Calculated properties

Crystal	Symmetry	Case	Functional	V/N [Å^3/atom]	observed
Mn	R-3m, No. 166	-1% (0001) biaxial strain	DFT-HSE06	10.1	unstrained Mn (I-43m): volume 12.21 Å³/atom (298 K, diffraction)
TaTiN	P4/nmm	-	DFT-PBEsol	12.3	-
MgZn2Se3	P3m1, No. 156	-	PET-MAD-S 1.6 (machine-learned potential)	23.9	-
Si2GeSn	P3m1, No. 156	pressurized to 0.5 GPa	PET-OMat-S (machine-learned potential)	24.5	-
Li6S2Se	I4/mmm	+0.75% biaxial strain in the (001) plane	DFT-PBEsol	16.0	-
Y2HfAs3	P-3m1, No. 164	-	BEEF-vdW	22.9	-
Rb4ClBr3	Pm-3m	-	PET-MAD-S 1.6 (machine-learned potential)	40.4	-
Ta3W5	Pmm2, No. 25	-	N12	16.7	-
Na2CsNbO4	I-42m	-	DFT-PBEsol	17.7	-
SnGeAs2	I-42d	-	vdW-DF3-opt1	24.6	-
SrSnSO6	P312, No. 149	-	DFT-r2SCAN	12.8	-
Hg2GeSiAs4	I-4	+2% uniaxial strain along [001]	DFT-HSE06	24.7	-
Be2Cd2HgS5	R3m	-	DFT-r2SCAN	20.8	-
Cu2CdGeSe2Te2	Fmm2	-	DFT-PBEsol	25.2	-
MgRhPtAu	Pmmm, No. 47	-	SCAN+rVV10	14.8	-
Ca3N2	P-3m1, No. 164	-	mBEEF	17.7	-
Pd2CoNi	C2/m, No. 12	-	SevenNet-l3i5 (machine-learned potential)	13.5	-
PtNiCuAl3	P3m1, No. 156	uniaxial strain ε = -2.4% along [1-100]	EAM (force field)	14.3	-
AgCNS	Pnnm	+1.5% biaxial strain in the (001) plane	DFT-HSE06	22.6	unstrained AgCNS (Pnnm): volume 20.16 Å³/atom (diffraction)
V2Au	C2/m, No. 12	uniaxial strain ε = -0.8% along [001]	r²SCAN+SOC	14.5	-
Hf2BSe	R3m	-	TM	16.5	-
SrPtPb3	I4mm	at 5 GPa	BEEF-vdW	28.5	-
Sn5Si	P-62m, No. 189	-	DFT-r2SCAN	25.2	-
Sb2O3	P31c, No. 159	-	DFT-r2SCAN	16.1	Sb2O3 (Fd-3m): volume 17.10 Å³/atom (diffraction)